Computed values

tetragonal Fe5Ni2 (I4/mmm, No. 139) | r²SCAN | average volume per atom 11.5 A^3/atom
PdSn2 (I41/acd) | r²SCAN | average volume per atom 21.8 A^3/atom; vs experimental value: volume = 21.37 Å³/atom (diffraction)
TaMn (Pm-3m) | GGA-PBEsol | average volume per atom 13.8 A^3/atom
rhombohedral As2Te2Se (R-3m, No. 166) | optB86b-vdW | average volume per atom 26.6 A^3/atom
cubic Zr4BC3 (Pm-3m, No. 221) | r²SCAN | average volume per atom 13.4 A^3/atom
monoclinic Y2Te4O11 (C2/c, No. 15) | HSE | average volume per atom 14.7 A^3/atom
tetragonal YCuTe2 (I-42d, No. 122) | r2SCAN+rVV10 | average volume per atom 32.6 A^3/atom
D019 ZrNi3 (P6_3/mmc, No. 194) | r²SCAN | average volume per atom 12.8 A^3/atom; vs experimental value: volume = 13.13 Å³/atom (diffraction)
NaBi5Nb4O18 (Cm) | HSE | average volume per atom 13.7 A^3/atom
monoclinic CaPt2Al3 (C2/m, No. 12) | r²SCAN | average volume per atom 18.2 A^3/atom
tetragonal Mo5GeB2 (I4/mcm, No. 140) | r²SCAN | average volume per atom 12.8 A^3/atom
orthorhombic Mg2SnGeN4 (Pmn2_1, No. 31) | HSE | average volume per atom 12.7 A^3/atom
Ca5Au2 (C2/c) | r²SCAN | average volume per atom 31.7 A^3/atom; vs experimental value: volume = 31.50 Å³/atom (diffraction)
rhombohedral Sb14Te13Se8 (R-3, No. 148) | r2SCAN+rVV10 | average volume per atom 30.8 A^3/atom
triclinic MgGaF5 (P-1, No. 2) | r²SCAN | average volume per atom 11.8 A^3/atom
Zr2Be17 (R-3m) | r²SCAN | average volume per atom 9.4 A^3/atom
cubic ReGa26As27 (F-43m, No. 216) | r2SCANh | average volume per atom 22.6 A^3/atom
rhombohedral TbHfN2 (R-3m, No. 166) | r²SCAN | average volume per atom 13.0 A^3/atom
Ag3VO4 (I-42m) | r2SCAN+rVV10 | average volume per atom 14.9 A^3/atom; vs experimental value: Ag3VO4 (C2/c): volume = 14.58 Å³/atom (100 K, diffraction)
Tb3Pt2Si3 (Cmcm) | r²SCAN | average volume per atom 19.7 A^3/atom
Ni3Si (Pm-3m) | r²SCAN | average volume per atom 10.4 A^3/atom
Sr2Ag2In (C2/c) | r²SCAN | average volume per atom 28.3 A^3/atom
trigonal ScHf2N3 (P-3m1, No. 164) | r²SCAN | average volume per atom 11.5 A^3/atom
trigonal Rb24La7GaSb16O48 (P-3m1, No. 164) | r²SCAN | average volume per atom 21.0 A^3/atom
orthorhombic MnVO4 (Imma, No. 74) | r²SCAN | average volume per atom 10.3 A^3/atom
orthorhombic YNi2Ga5 (Immm, No. 71) | r²SCAN | average volume per atom 16.0 A^3/atom
Mn5Fe (P-3m1) | r²SCAN | average volume per atom 13.6 A^3/atom
tetragonal AuBe15Ge16P32 (P-4, No. 81) | r²SCAN | average volume per atom 17.7 A^3/atom
rhombohedral Y3BiO6 (R-3, No. 148) | r²SCAN | average volume per atom 15.6 A^3/atom
Ta2GaC MAX phase, ISPIN = 1 | r²SCAN | average volume per atom 14.2 A^3/atom
orthorhombic HfCoGe (Pnma, No. 62) | r²SCAN | average volume per atom 15.1 A^3/atom
La3IrO7 (Cmcm) | r²SCAN | average volume per atom 14.5 A^3/atom